First-principles data

Calculations on La4PSe3 (I4/mmm) with HSE06 hybrid DFT yield a calculated energy gap of 0.00 eV.
With DFT-LDA, we obtain for Ge₂Si (P6̄2m) a calculated energy gap of 0.00 eV.
Calculations on Si₂H₂Cl₄ (P2₁/c) (2 GPa) with r2SCAN+rVV10 yield a lowest optical phonon frequency at Γ (imaginary shown as negative) of 47.13 cm^-1.
Calculations on Ni3Te4 (R-3m) with vdW-DF2 yield a ΔHf of -0.10 eV/atom.
With rVV10, we obtain for C₄H₈N₂OS (P2₁/c) (2 GPa) a lowest optical phonon frequency at Γ (imaginary shown as negative) of 58.78 cm^-1.
With MACE-MPA-0 (machine-learned potential), we obtain for WAs (P4/nmm) (with the lattice vectors of WSi) a Hill shear modulus of 190.3 GPa, an aggregate Young's modulus Y (VRH) of 502.7 GPa, a c11 of 670.6 GPa, a c12 of 394.8 GPa, a c13 of 367.0 GPa and a c33 of 619.2 GPa.
With HSE06 hybrid DFT, we obtain for Mn₄NiC₂As (P6̄m2) (biaxially strained by +0.8% in the (112̄0) plane) a calculated energy gap of 0.00 eV.
Calculations on YUO₄ (P4/mmm) (biaxially strained by +0.8% in the (001) plane) with HSE06 hybrid DFT (remark: doubtful) yield a calculated energy gap of 0.00 eV.
With DFT-LDA, we obtain for HRhS₂ (Pmn2₁) (biaxially strained by +0.8% in the (010) plane) a calculated minimum vertical band gap of 0.397 eV.
Calculations on tetragonal BaWO₄ with DFT (PBEsol) (remark: doubtful) yield a directional harmonic mean hole mass ⟨1/mh*⟩⁻¹ of 2.849 m_e.
With DFT (PBEsol), we obtain for TiPt3Cu2 (Cmmm) a lowest optical phonon frequency at Γ (imaginary shown as negative) of 88.53 cm^-1.
Calculations on SrO₂ (I4/mmm) (+1% uniaxial deformation along [100]) with DFT-LDA yield a V/N of 13.3 Å³/atom. In the lab, unstrained SrO2 (I4/mmm) shows a volume of 13.76 Å³/atom (diffraction).
With r2SCAN meta-GGA, we obtain for PbSnZnSe₃ (P3m1) (remark: doubtful: it relaxed to a cell whose proportions differ from the given one's by over 8%) a directional harmonic mean hole mass ⟨1/mh*⟩⁻¹ of 0.357 m_e.
Calculations on HfSiO₄ (F4̄3m) (+2.4% uniaxial deformation along [110]) with GW (G₀W₀@PBE) yield a calculated energy gap of 7.01 eV. Experimentally, unstrained HfSiO4 (amorphous) has a band gap of 6.0 eV.
With BLYP, we obtain for RuIrNi₂Al₄ (Pmm2) a calculated energy gap of 0.00 eV.
Calculations on Ta₆WSi (Pm3̄) with optB88-vdW yield a near-Fermi-level density of states (DOS, window half-width ≈ 0.2 eV) of 0.797 states/eV per atom.
With rVV10, we obtain for TiSb₄ (Ibam) a near-Fermi-level density of states (DOS, window half-width ≈ 0.4 eV) of 0.629 states/eV per atom and a frequency of the highest optical mode at Γ in the computed cell of 269.6 cm^-1.
Calculations on LiCd₂GaSe₃S (Cm) (Cm ordering, 50% unlike pairs) with DFT (PBEsol) yield a ΔHf of -0.72 eV/atom.
Calculations on Hf₄Ru₅Zn (P4/mmm) with HSE06 hybrid DFT yield a near-Fermi-level density of states (DOS, window half-width ≈ 0.2 eV) of 0.269 states/eV per atom, a Hill shear modulus of 113.4 GPa, an aggregate Young's modulus Y (VRH) of 287.3 GPa, a c11 of 403.6 GPa, a c12 of 115.3 GPa and a c13 of 104.2 GPa.
With DFT (PBEsol), we obtain for Pd₃Al (Pm3̄m) a near-Fermi-level density of states (DOS, window half-width ≈ 0.2 eV) of 0.798 states/eV per atom, a ⟨vF⟩ of 3.583 10⁵ m/s, a Hill shear modulus of 63.68 GPa, an aggregate Young's modulus Y (VRH) of 172.0 GPa, a c11 of 237.1 GPa and a c12 of 168.7 GPa.
Calculations on Ti₆C (P3̄1m) with HISS yield a calculated energy gap of 0.00 eV.
With r2SCAN meta-GGA, we obtain for Bi₂ScS₄Cl (C2/m) a directional harmonic mean hole mass ⟨1/mh*⟩⁻¹ of 0.663 m_e, a Hill shear modulus of 20.91 GPa, an aggregate Young's modulus Y (VRH) of 51.44 GPa, a Poisson's ratio νH in the Hill approximation of 0.230 and a polycrystalline longitudinal sound velocity of 3.301 km/s.
Calculations on CdGa₄Sb₄Se (R3m) with r2SCAN meta-GGA yield an effective mass of electrons of 0.03 m_e.
Calculations on W₆PtAl (Pm3̄) with MACE-MPA-0 (machine-learned potential) yield a ΔHf of -0.05 eV/atom.
With HSE06 hybrid DFT, we obtain for Mg2HgZnSe3S (Cm) an effective mass of electrons of 0.17 m_e.
With DFT (PBEsol), we obtain for Sr₂AgAuO₄ (C2/m) a θD from the mean sound velocity of 286.5 K.
With LAK, we obtain for Au₂InBi₂ (P6₃/mmc) (8 GPa) a near-Fermi-level density of states (DOS, window half-width ≈ 0.2 eV) of 0.307 states/eV per atom.
With r2SCAN meta-GGA, we obtain for In₅As₂P₂Sb (P1) (P1 ordering, 44% unlike pairs) a ΔHf of -0.33 eV/atom.
Calculations on NbPbAs (P4/nmm) with HSE06 hybrid DFT yield a V/N of 20.8 Å³/atom.
Calculations on CrTe2F (R-3m) with PBEsol+DMFT yield a maximum PM-phase persistent d-shell moment of 3.128 μ_B and a highest instantaneous on-site magnetic moment of the d electrons of 3.407 μ_B.
With OFR2, we obtain for SnB2VO6 (R-3) a largest local spin magnetic moment μ_spin of 0.998 μ_B.
With DFT (PBEsol), we obtain for IrS₂ (Pa3̄) a calculated energy gap of 0.00 eV. As measured, IrS2 (Pnma) has an optical gap of 0.9 eV (300 K, direct).